Computed values

Task: estimate the r2SCAN meta-GGA result for TiH in Fm-3m.
Answer: cell volume per atom 10.0 Å^3/atom

Task: estimate the GGA-PBE result for Zr2Cu in I4/mmm.
Answer: cell volume per atom 19.5 Å^3/atom
Experiment gives it a volume of 19.33 Å³/atom (diffraction).

Task: estimate the r2SCAN meta-GGA result for monoclinic FeMoN2 in Cm, #8.
Answer: cell volume per atom 9.8 Å^3/atom

Q: What does GGA-PBE give for Gd5Mn2O12 in C2/m?
A: The cell volume per atom is 13.3 Å^3/atom.

Q: What does r²SCAN+U give for monoclinic K2CrO3 in C2/c, #15?
A: The cell volume per atom is 15.3 Å^3/atom.

Task: estimate the r²SCAN+D4 result for orthorhombic selenium oxydifluoride in Pca21, #29.
Answer: cell volume per atom 15.8 Å^3/atom
In the lab, it shows a volume of 16.44 Å³/atom (diffraction).

Task: estimate the r2SCAN meta-GGA result for NaLaTiO4 in P4/nmm.
Answer: cell volume per atom 13.2 Å^3/atom

Q: What does r²SCAN+rVV10 give for tetragonal UPTe in I4/mmm, #139?
A: The cell volume per atom is 24.0 Å^3/atom.
When it is measured, the volume is 23.85 Å³/atom (diffraction).